compound	space group	case	functional	remark	result	measured
W2Ti2STe7	Cm, No. 8	-	rev-vdW-DF2	-	density 7.590 g/cm3; mean nearest-neighbour distance 2.668 Å; lattice parameter along the a axis 28.31 Å; unit-cell parameter b 3.526 Å; lattice parameter c 6.240 Å; conventional-cell β 102.7 deg	-
LiF2H	R-3m	+2% biaxial strain in the (0001) plane	PET-OMat-S (machine-learned potential)	-	strain energy 1.474 meV per atom; average in-plane stress (tensile positive) 1.292 GPa	-
CdSnO3	R32, No. 155	-	DFT (PBE)	doubtful	orientationally averaged effective hole mass (harmonic average) 1.705 m0	-
Ba4Zr3SnO12	P4/mmm, No. 123	+2% biaxial (001) strain at constant perpendicular cell length	DFT (r2SCAN)	without LO-TO splitting	ω_max(Γ) 712 cm⁻¹	-
Fe2Co3Pt	Cmmm, No. 65	(100) in-plane biaxial strain of +1.6%	EAM (force field)	-	strain energy 6.669 meV per atom; average in-plane stress (tensile positive) 5.611 GPa	-
AlN	P63/mmc, No. 194	initialized in the NiAs-type phase	PBE+D3(BJ)	doubtful: it includes the strain energy of another functional's geometry	ΔEf -1.2 eV atom⁻¹	AlN (hexagonal, P63mc): formation enthalpy -318 kJ/mol (298.15 K)
Pb3GeSn2	Imm2, No. 44	-	DFT (PBEsol)	-	ΔEf 0.2 eV atom⁻¹	-
MoReS4	P-6m2, No. 187	-	PBE+D3(BJ)	-	cell volume per atom 17 Å³/atom	-
Cd3Zn3S5Se	P3m1, No. 156	-	Stillinger-Weber (force field)	-	G_Hill 39.26 GPa; isotropic Young's modulus in the Voigt–Reuss–Hill (VRH) scheme 100.1 GPa; stiffness matrix element C11 129.7 GPa; stiffness matrix element C12 46.68 GPa; stiffness matrix element C13 44.51 GPa; stiffness matrix element C33 135.4 GPa	-
Ga2Al4NAs5	P3m1, No. 156	-	DFT (PBEsol)	-	cell volume per atom 21 Å³/atom	-
NbO2	C2/m, No. 12	-	WC	-	cell volume per atom 13 Å³/atom	NbO2 (I41/a): volume 11.71 Å³/atom (diffraction)
B20 CoSi	-	(001) in-plane biaxial strain of -0.5%	DFT (PBE)	-	lowest zone-center optical phonon frequency (negative if imaginary) 191.1 cm⁻¹	-
VWN2	P4/mmm, No. 123	fixed TiWN2 cell	DFT (PBE)	-	mean nearest-neighbour distance 2.141 Å; average nearest-neighbor distance at the 6-coordinate V site 2.150 Å	-
YbMn2Sb2	P-3m1, No. 164	(0001) in-plane biaxial strain of -1%	WC	-	magnetization M 0.0 μB/atom	-
SnSi3O8	Cmmm, No. 65	fixed GeSi3O8 cell	DFT (r2SCAN)	-	conduction-band effective mass 0.42 m0	-
CaF2	Fm-3m, No. 225	-	HSE06@PBE	-	calculated VBM–CBM gap 9.2 eV	band gap 12.0 eV (fluorite)
Fe2P-type BaCl2	-	-1% uniaxial deformation along [0001]	CHGNet 0.3.0 (machine-learned potential)	-	cell volume per atom 30 Å³/atom	unstrained BaCl2 (Fm-3m): volume 32.95 Å³/atom (diffraction)
Pb2HfTaO6	Fm-3m, No. 225	-	MACE-MPA-0 (machine-learned potential)	-	bulk modulus K 158 GPa	-
Sn2Pb3Si3	R3m, No. 160	(0001) in-plane biaxial strain of -1%	DFT (PBE)	-	lattice parameter along the a axis 4.439 Å; lattice parameter c 44.92 Å; density 6.132 g/cm3; mean nearest-neighbour distance 2.713 Å; shortest Pb–neighbor distance in the first coordination shell 2.709 Å; first-shell Pb bond distance (max.) 2.964 Å	-
CuPt-type InAlP2	-	(0001) in-plane biaxial strain of -1.2%	PW91	-	orientationally averaged effective hole mass (harmonic average) 0.274 m0	-
GeO	P4/nmm, No. 129	-	rev-vdW-DF2	-	cell volume per atom 14 Å³/atom	-
Hf3VCN3	Amm2, No. 38	sheared by +3% between the [010] and [001] axes	LAK	-	density of states within about 0.2 eV of the Fermi energy 0.277 states/eV per atom; spin polarization near EF 18.89 %; max. atomic spin moment ms 1.919 Bohr magnetons	-
LiMgGa2Ge2	P3m1, No. 156	sheared by +6.75% between the [0001] and [1-100] axes	DFT (r2SCAN)	-	calculated VBM–CBM gap 0.0 eV	-
Co3Ag3Sn2	Pmm2	-2% biaxial strain in the (100) plane	PET-OMat-S (machine-learned potential)	-	strain energy 3.778 meV per atom; average in-plane stress (tensile positive) -2.039 GPa	-
Li4PCl	R-3m	+2% biaxial strain in the (0001) plane, other dimensions held	DFT (PBE)	-	calculated VBM–CBM gap 0.8 eV	-
Co4HfZrSi4	Cmmm, No. 65	-	DFT (PBEsol)	-	density of states within about 0.2 eV of the Fermi energy 0.511 states/eV per atom	-
Cd3Zn3Se2Te4	P3m1, No. 156	+2% uniaxial deformation along [1-100]	DFT (PBE)	-	cell volume per atom 31 Å³/atom	-
HfVN2	P-6m2, No. 187	-	DFT (PBEsol)	-	density of states within about 0.2 eV of the Fermi energy 0.462 states/eV per atom; average vF 3.187 10⁵ m/s	-
wurtzite GaAs	P63mc	-2.4% biaxial strain in the (0001) plane	DFT (r2SCAN)	without LO-TO splitting	ω_max(Γ) 281 cm⁻¹	GaAs (P63mc): highest zone-centre phonon 267 cm⁻¹ (nanostructure, Raman scattering at room temperature)
cubic perovskite SrNbO3	-	under 5 GPa	PET-OMat-S (machine-learned potential)	-	lowest zone-center optical phonon frequency (negative if imaginary) 89.20 cm⁻¹	-
rocksalt GeTe	-	-	rev-vdW-DF2	-	cell volume per atom 27 Å³/atom	volume 27.16 Å³/atom (diffraction)
FePt2Ni	P4/mmm, No. 123	-	DFT (PBEsol)	-	spin polarization near EF -52.12 %; max. atomic spin moment ms 3.191 Bohr magnetons	-